Mg5S2Te3 (I-4m2)
functional: PBEsol+D3(BJ)
volume: 27 Å³/atom

CaCuIn5 (P4/mmm, #123)
functional: r2SCAN
volume: 24 Å³/atom

In3NAsSb (P3m1, #156), -0.5% uniaxial strain along [1-100]
functional: MACE-MPA-0 (machine-learned potential)
volume: 27 Å³/atom

TiNbMo2O6 (R3, #146)
functional: PBEsol
remark: doubtful
volume: 11 Å³/atom

In3Al2As2Sb3 (Imm2, #44)
functional: PBEsol
volume: 30 Å³/atom

SnMo2CGe2 (I-4m2)
functional: HSE06
volume: 19 Å³/atom

wurtzite boron phosphide, +1.5% biaxial strain in the (11-20) plane
functional: r2SCAN
volume: 12 Å³/atom
measured: unstrained BP (F-43m): volume = 11.68 Å³/atom (diffraction)

W8Al3C (P422, #89)
functional: MACE-MPA-0 (machine-learned potential)
volume: 14 Å³/atom

Ir2CuZn (P4mm, #99)
functional: rev-vdW-DF2
volume: 14 Å³/atom

V4Rh (C2/m, #12)
functional: MACE-MPA-0 (machine-learned potential)
volume: 14 Å³/atom

zirconium monoarsenide (ZrAs) (R3m, #160)
functional: LDA
volume: 20 Å³/atom
measured: ZrAs (P63/mmc): volume = 20.16 Å³/atom (diffraction)

Na7LiS4 (Pm, #6)
functional: PBEsol
volume: 20 Å³/atom

matlockite-type PbFBr
functional: vdW-DF3-opt1
volume: 22 Å³/atom
measured: volume = 22.10 Å³/atom (diffraction)

HgPbS2 (P-4m2, #115), at 1.5 GPa
functional: LDA
volume: 28 Å³/atom

TaNbCo2Si2 (P-4m2, #115)
functional: r2SCAN
volume: 15 Å³/atom

Hf2Ti2P (P-3m1, #164)
functional: HSEsol
volume: 19 Å³/atom

FrCuO2 (Cmcm, #63)
functional: PBEsol
volume: 22 Å³/atom

CsLiI2 (P4/nmm, #129), +3% uniaxial strain along [001]
functional: r2SCAN
volume: 43 Å³/atom

Ga4P3Sb (I-42m, #121)
functional: PBEsol
volume: 22 Å³/atom

sulfur (S) (C222_1, #20), -1.5% biaxial strain in the (001) plane
functional: r2SCAN+D3(BJ)
volume: 24 Å³/atom
measured: unstrained S (Fddd): volume = 25.32 Å³/atom (diffraction)

YTi2N3 (I4/mmm), at 4.5 GPa
functional: LDA
volume: 11 Å³/atom

CaCuIn2 (Cmcm, #63), at 0.5 GPa
functional: HSE06
volume: 22 Å³/atom
measured: CaCuIn2 (Cmcm) at ambient pressure: volume = 22.09 Å³/atom (diffraction)

LaLu3N2Se2F2 (Cm, #8)
functional: r2SCAN
volume: 19 Å³/atom

ruthenium (Ru) (Fmm2, #42)
functional: PBEsol
volume: 13 Å³/atom
measured: Ru (P63/mmc): volume = 13.57 Å³/atom (diffraction)